Simulation summary

ZnBe2S3 (space group Imm2)
functional: HSE06
calculated smallest valence-to-conduction band separation at the same k-point: 4.13 eV

Li3AlF6 (space group Pna21)
functional: HSE06
calculated smallest valence-to-conduction band separation at the same k-point: 10.80 eV

NaReN2 (space group P63/mmc)
functional: r²SCAN
calculated smallest valence-to-conduction band separation at the same k-point: 2.16 eV

Th₂COCl₂ (space group P-4m2)
functional: r²SCAN
calculated smallest valence-to-conduction band separation at the same k-point: 2.20 eV

BiCdSe2Cl (space group C2/m)
functional: HSE06
calculated smallest valence-to-conduction band separation at the same k-point: 2.00 eV

RaSrMg2S4 (space group Cm)
functional: HSE06
calculated smallest valence-to-conduction band separation at the same k-point: 3.73 eV

Na₂TiBr₆ (space group R-3)
functional: HSE06
calculated smallest valence-to-conduction band separation at the same k-point: 2.65 eV

Ge2SeCl2 (space group P-3m1)
functional: HSE06
calculated smallest valence-to-conduction band separation at the same k-point: 1.86 eV

PbBr₂ (plumbous bromide) (space group Pnnm)
functional: HSE06
calculated smallest valence-to-conduction band separation at the same k-point: 3.44 eV
experiment: PbBr2 (Pnma): band gap 4.1 eV (8 K, two-photon excitation spectroscopy)

Tl₂TeBr₆ (space group Fm-3m)
functional: HSE06
calculated smallest valence-to-conduction band separation at the same k-point: 2.63 eV
experiment: Tl2TeBr6 (P4/mnc): optical gap 2.06 eV (optical)

CaThTa₂O₈ (space group C2)
functional: HSE06
calculated smallest valence-to-conduction band separation at the same k-point: 5.97 eV

NaAcTi₂O₆ (space group Amm2)
functional: HSE06
calculated smallest valence-to-conduction band separation at the same k-point: 3.75 eV

MoO₃·H₂O (space group P2₁/c)
functional: HSE06
calculated smallest valence-to-conduction band separation at the same k-point: 3.01 eV

SrCa₂PN (space group Cc)
functional: r²SCAN
calculated smallest valence-to-conduction band separation at the same k-point: 1.44 eV

LiCuTeBr6 (space group R3)
functional: r²SCAN+D4
calculated smallest valence-to-conduction band separation at the same k-point: 1.66 eV

HgZn₂(PO₄)₂ (space group P-1)
functional: HSE06
calculated smallest valence-to-conduction band separation at the same k-point: 4.95 eV
calculated band gap with SOC: 4.72 eV

Ba₂TaSbO₆ (space group R3)
functional: HSE06
calculated smallest valence-to-conduction band separation at the same k-point: 4.09 eV
crystallographic density Dx: 6.80 g/cm3
energy relative to competing phases: 116 meV/atom

RbK(BrO₃)₂ (space group R3m)
functional: HSE06
calculated smallest valence-to-conduction band separation at the same k-point: 5.31 eV

K₂SnO₃ (potassium metastannate) (space group Cmc2₁)
functional: HSE06
calculated smallest valence-to-conduction band separation at the same k-point: 3.93 eV
calculated band gap with SOC: 3.93 eV

CuAlTe2 (space group P-4m2)
functional: HSE06
calculated smallest valence-to-conduction band separation at the same k-point: 1.64 eV
crystallographic density Dx: 5.20 g/cm3
energy relative to competing phases: 10 meV/atom
experiment: CuAlTe2 (I-42d): band gap 2.06 eV (approximate); CuAlTe2 (chalcopyrite, I-42d): density 5.5 g/cm³

SrTiO₃ (strontium titanium trioxide) (space group Ima2)
functional: HSE06
calculated smallest valence-to-conduction band separation at the same k-point: 3.48 eV
experiment: SrTiO3 (Pm-3m): smallest direct gap 3.85 eV (spectroscopic ellipsometry at room temperature)

BeCN₂ (space group I-4m2)
functional: HSE06
calculated smallest valence-to-conduction band separation at the same k-point: 5.52 eV

SrMgSi (space group Pnma)
functional: r²SCAN
calculated smallest valence-to-conduction band separation at the same k-point: 0.27 eV

LiBeF₃ (lithium trifluoroberyllate) (space group C2/c)
functional: HSE06
calculated smallest valence-to-conduction band separation at the same k-point: 10.89 eV

PbIBr (lead bromoiodide) (space group P3m1)
functional: rev-vdW-DF2
calculated smallest valence-to-conduction band separation at the same k-point: 2.28 eV

Li₂CrO₃ (space group C2/m)
functional: HSE06
calculated smallest valence-to-conduction band separation at the same k-point: 2.60 eV
crystallographic density Dx: 3.79 g/cm3

KSn₃SbTe₅ (space group R3m)
functional: HSE06
calculated smallest valence-to-conduction band separation at the same k-point: 0.44 eV

Li₂SiF₆ (lithium silicofluoride) (space group P-31m)
functional: HSE06
calculated smallest valence-to-conduction band separation at the same k-point: 11.26 eV

SrCdSn₂O₆ (space group R3)
functional: HSE06
calculated smallest valence-to-conduction band separation at the same k-point: 3.00 eV
crystallographic density Dx: 6.92 g/cm3
energy relative to competing phases: 47 meV/atom

Sn₂TeBr₂ (space group P-3m1)
functional: HSE06
calculated smallest valence-to-conduction band separation at the same k-point: 1.56 eV

Pb₂BeTeO₆ (space group Fm-3m)
functional: HSE06
calculated smallest valence-to-conduction band separation at the same k-point: 3.22 eV

RbMnBi (space group P4/nmm)
functional: HSE06
calculated smallest valence-to-conduction band separation at the same k-point: 1.12 eV